Calculated properties

Q: What does r²SCAN+D3(BJ) give for Y₂H₂TeSe₃ in Pm?
A: The volume is 25.5 Å³/atom.

Task: estimate the PBEsol result for Mg₂ZnBN₃ in P6₃/mmc.
Answer: volume 12.1 Å³/atom

Q: What does PET-OMat-S+D3(BJ) (machine-learned potential) give for AgSnSb in F-43m?
A: The volume is 25.6 Å³/atom.

Task: estimate the HSE06 result for NiAuSn₂ in P-3m1.
Answer: volume 19.4 Å³/atom

Task: estimate the HSE06 result for chalcopyrite AgInSe2 in I-42d (-1.5% uniaxial strain along [110]).
Answer: volume 28.1 Å³/atom
Measurements on unstrained AgInSe2 (I-42d) find a volume of 27.00 Å³/atom (diffraction).

Q: What does r2SCAN give for LaLuCu₂O₂Se₂ in P4mm?
A: The volume is 17.0 Å³/atom.

Q: What does PET-OMat-S (machine-learned potential) give for SrMgPdSn2 in F222?
A: The volume is 25.5 Å³/atom.

Task: estimate the r²SCAN+D3(BJ) result for Mg2CdZnSe3S in Cm.
Answer: volume 24.6 Å³/atom